CaYIr4 [No. 216] ((001) in-plane biaxial strain of +3%) was studied in PET-OMat-S (machine-learned potential) (remark: without LO-TO splitting), where its ω_max(Γ) equals 214 cm⁻¹. Ti2TaAl [Fm-3m] was studied in DFT-PBEsol (remark: without LO-TO splitting), where its ω_max(Γ) equals 317 cm⁻¹. Within DFT-PBEsol, AlGaTe3 [No. 9] ((100)-plane biaxial strain: +2%, cell clamped out of plane) (remark: without LO-TO splitting) is found to have an ω_max(Γ) of 326 cm⁻¹. Within PET-MAD-S 1.6 (machine-learned potential), InAlBi2 [No. 160] (remark: without LO-TO splitting) is found to have an ω_max(Γ) of 296 cm⁻¹. Within SevenNet-0 (machine-learned potential), InGa2AlSb4 [I-42m] (remark: without LO-TO splitting) is found to have an ω_max(Γ) of 283 cm⁻¹. Experimentally, PtS2 (P-3m1) has a highest zone-centre phonon of 343 cm⁻¹ (film, Raman). 1T-platinum disulfide was studied in HSE06+D3 (remark: without LO-TO splitting), where its ω_max(Γ) equals 352 cm⁻¹. Within DFT (LDA), xenon [No. 194] (3 GPa) (remark: without LO-TO splitting) is found to have an ω_max(Γ) of 94 cm⁻¹. Within MACE-MPA-0+D3(BJ) (machine-learned potential), K2CuAuO4 [Amm2] (remark: without LO-TO splitting) is found to have an ω_max(Γ) of 614 cm⁻¹.